First-principles data

| crystal | space group | case | theory | remark | result | lab value |
|---|---|---|---|---|---|---|
| La₃YB₄S₁₂ | Pm | - | hybrid DFT (HSE06) | - | calculated band gap 2.57 eV | - |
| MgYPt₄ | F4̄3m | - | PET-OMat-S (machine-learned potential) | - | lowest optical phonon at the zone centre (negative if imaginary) 40.56 cm⁻¹ | - |
| Cs2KAl3Bi3H3 | R3 | - | SevenNet-l3i5 (machine-learned potential) | - | transverse speed of sound in a polycrystal 1.227 km/s; elastic Debye temperature 130.8 K | - |
| FrNa₂AsSe₄ | I4̄2m | - | r2SCAN+D3(BJ) | doubtful | hole mass (harmonic mean over directions) 2.414 m_e | - |
| CuAuIn₄ | P4/mmm | - | DFT (PBEsol) | doubtful: differences from other cells or methods may come from unequal k-meshes, smearings or other settings | mean linear thermal expansion coefficient at 300 K 18.66 10⁻⁶/K; mean Grüneisen parameter at 300 K 2.124 | - |
| InGaBP₃ | P3m1 | - | r2SCAN+D3(BJ) | - | calculated band gap 0.43 eV | - |
| MnP-type NiSi | - | +2.25% [010] uniaxial strain | SOGGA | - | calculated band gap 0.00 eV | unstrained NiSi (Pnma): band gap = 0 eV (a metal, no gap) |
| InAl3P4 | Amm2 | at 1.5 GPa | vdW-DF3-opt2 | - | calculated band gap 1.32 eV | - |
| Sr₄ZnAl | P4/mmm | cell parameters taken from Ca₄ZnAl | SCAN | doubtful | density of states within about 0.2 eV of the Fermi level 0.540 states/eV per atom | - |
| AlSe | R3̄m | - | PBEsol0 | - | calculated smallest direct gap 3.523 eV | - |
| ordered Sc₀.₅In₀.₂₅Al₀.₂₅N | P3m1 | - | PBEsol on HSE06 bands + spin-orbit coupling | - | electron mobility at 300 K (mean over directions) 435.5 cm²/(V s); electron mobility at 300 K (in the basal plane) 538.8 cm²/(V s); electron mobility at 300 K (along c) 229.0 cm²/(V s); hole mobility at 300 K (mean over directions) 20.86 cm²/(V s); hole mobility at 300 K (in the basal plane) 31.29 cm²/(V s); hole mobility at 300 K (along c) 0.004 cm²/(V s) | - |
| ordered PbS₀.₂₅Se₀.₅Te₀.₂₅ | R3m | - | DFT (r2SCAN) | - | lattice constant a 4.395 Å; lattice constant c 43.02 Å; density 7.935 g/cm³; mean distance to the nearest neighbour 3.079 Å | - |